Calculated properties

compound	symmetry	case	functional	remark	result	measured
LiAgCl2	P-4m2	Ar_{i}^0 center, 32-atom host supercell	r²SCAN+D4	-	calculated max. energy gap near EF 2.925 eV; calculated energy of the lowest unoccupied state relative to the highest occupied state 2.925 eV	-
AgNCO	Cmcm	Si substituting for O, 12.5% Si	MN15	doubtful	calculated max. energy gap near EF 2.472 eV	undoped AgNCO (Cmcm): optical gap = 4.0 eV (optical)